Formula  Space group  System  Method  Remark  Result  measured
SnSe  P2₁/m, monoclinic  uniaxial strain ε = -3% along [100]  rVV10  -  d_max from Sn to its first coordination shell 3.055 Å; average transverse strain 0.901 %  -
Cs₂UBr₆  Fm3̄m, cubic  -  TM  doubtful  electronic density of states near the Fermi level (within about 0.2 eV) 1.049 states/eV per atom; degree of spin polarisation around EF 100 %  -
NbIrCuAl₅  P3m1, trigonal  -  PET-OMat-S (machine-learned potential)  -  ΔHf -0.37 eV/atom  -
TlCaF₃  Pm3̄m, cubic  -  PBEsol  -  absorption edge at α = 10 μm⁻¹ 4.557 eV; reflectance R at λ = 589 nm 8.711 %; index of refraction at 589 nm 1.837; imaginary refractive index (589 nm) 0.000; index of refraction at 193 nm 2.106; imaginary refractive index (193 nm) 0.980  -
Rb₂CrCl₂Br₂  I4/mmm, tetragonal  ferromagnetic  PBEsol  -  volume per atom 29.2 Å³/atom  -
Sn₂CdS₃  I4/mmm, tetragonal  -  LDA  -  bulk modulus K 63 GPa  -
PtS  Fm3̄m, cubic  -  PET-OMat-S (machine-learned potential)  -  energy relative to the P42/mmc phase 502.6 meV/atom  -
AgGa₄AlSe₈  P4̄2m, tetragonal  lattice fixed to that of AgIn₄AlSe₈  PBEsol  -  Hill-averaged shear modulus GH 17.62 GPa; aggregate Young's modulus Y (VRH) 40.78 GPa; elastic constant C11 41.48 GPa; elastic constant C12 12.76 GPa; elastic constant C13 11.44 GPa  -
PbB2S4  I422  -  MACE-MPA-0 (machine-learned potential)  -  Hill-averaged shear modulus GH 26.00 GPa; aggregate Young's modulus Y (VRH) 65.65 GPa; elastic constant C11 66.65 GPa; elastic constant C12 30.31 GPa; elastic constant C13 24.58 GPa; elastic constant C33 138.0 GPa  -
CaFe₂Si₂  I4/mmm, tetragonal  uniaxial strain ε = -3% along [001]  PBEsol+DMFT  -  largest screened d-shell local moment in the paramagnetic phase 0.424 μB; highest instantaneous on-site magnetic moment of the d electrons 1.718 μB; ratio of the quasiparticle effective mass to the band mass 1.512  -
HfVO₄  C2/m, monoclinic  -  PET-OMat-S (machine-learned potential)  -  volume per atom 13.4 Å³/atom  -
PtAu₃Cu₂Al₁₀  Amm2, orthorhombic  -  TM  doubtful: it includes the strain energy of another functional's geometry  ΔHf -0.17 eV/atom  -
rock-salt YSe  Fm-3m  +0.8% uniaxial strain along [001]  SOGGA  -  electronic density of states near the Fermi level (within about 0.2 eV) 0.486 states/eV per atom; average band velocity magnitude at EF 8.532 10⁵ m/s; E(ε) − E(0) 0.903 meV/atom; stress along the uniaxial loading direction (positive for tension) 1.645 GPa  -
CaMnF6  C2/m  -  r2SCAN  -  shortest Mn nearest-neighbor distance 1.808 Å  -
CO₂  R3̄c, rhombohedral  P = 1 GPa  r²SCAN+rVV10  -  electron effective mass m* 0.70 m₀  -
LiMgLa₂Ru₂Si₄  C222, orthorhombic  +3% equibiaxial strain in (001)  r²SCAN+SOC  -  electronic density of states near the Fermi level (within about 0.2 eV) 0.732 states/eV per atom; E(ε) − E(0) 17.63 meV/atom; avg. in-plane stress (+ = tension) 4.790 GPa  -
K₄CdCl₆  R3̄c, rhombohedral  +3% (0001) biaxial strain, out-of-plane dimension fixed  revM06  -  calculated minimum direct band gap 6.948 eV  -
C₅FeO₅  C2/c, monoclinic  P = 6 GPa  rVV10  doubtful  harmonic mean of the directional hole effective masses 3.178 m₀  -
Sc₅GeSeS₄  C2/m, monoclinic  -  r2SCAN  -  volume per atom 20.3 Å³/atom  -
Ge₅Si₃C₆  Cm, monoclinic  +1% equibiaxial strain in (001)  r2SCAN  -  volume per atom 13.0 Å³/atom  -
Na₂Fe₂OSe₂  I4/mmm, tetragonal  parallel spins  PBEsol  -  a-axis lattice constant 4.010 Å; lattice parameter c 14.68 Å; crystal density 4.667 g/cm^3; average nearest-neighbor distance 2.350 Å  Na2Fe2OSe2 (I4/mmm): a = 4.107, c = 14.641 Å (300 K, powder X-ray diffraction)
Pb₂MnWO₆  P2₁/c, monoclinic  -  PBEsol  not the ground state  Debye temperature ΘD from the average sound velocity 272.4 K  -
BaSr2Cu4  Immm  -  r2SCAN  -  electronic density of states near the Fermi level (within about 0.2 eV) 0.515 states/eV per atom  -
C₉H₅N  P1̄, triclinic  -  rVV10  without LO-TO splitting  maximum zone-center phonon frequency (no LO-TO splitting) 3129 1/cm  -